AuCu$_{3}$In (space group #74) / r2SCAN meta-GGA / volume: 15 Å³/atom
Sc$_{2}$RuNi (space group #123) / PET-OMat-S (machine-learned potential) / volume: 16 Å³/atom
Ca$_{2}$PdO$_{4}$ (space group #227) / r2SCAN meta-GGA / volume: 14 Å³/atom
KSrRhH$_{6}$ (space group #216) / r2SCAN meta-GGA / volume: 13 Å³/atom
Ni$_{2}$CuAl$_{5}$ (space group #160) / MACE-MPA-0 (machine-learned potential) / volume: 14 Å³/atom
AgSbF4 (space group P4/mmm) / PBEsol+D3(BJ) / volume: 14 Å³/atom
Y4AlS6 (space group C2) / PET-MAD-S 1.6 (machine-learned potential) / volume: 22 Å³/atom
TaNb$_{2}$Si$_{6}$ (space group #21) / OFR2 / volume: 14 Å³/atom
ZrTa$_{5}$NiGe$_{2}$ (space group #38) / PET-OMat-S (machine-learned potential) / volume: 17 Å³/atom
monoclinic HgSnPb2Te4 (space group P2/m) / r2SCAN meta-GGA / volume: 33 Å³/atom
orthorhombic AgAlO$_{2}$ / DFT (PBEsol) / volume: 13 Å³/atom; vs experiment: volume = 12.73 Å³/atom (diffraction)
Ti$_{3}$V$_{2}$N$_{4}$ (space group #12) / r2SCAN meta-GGA / volume: 10 Å³/atom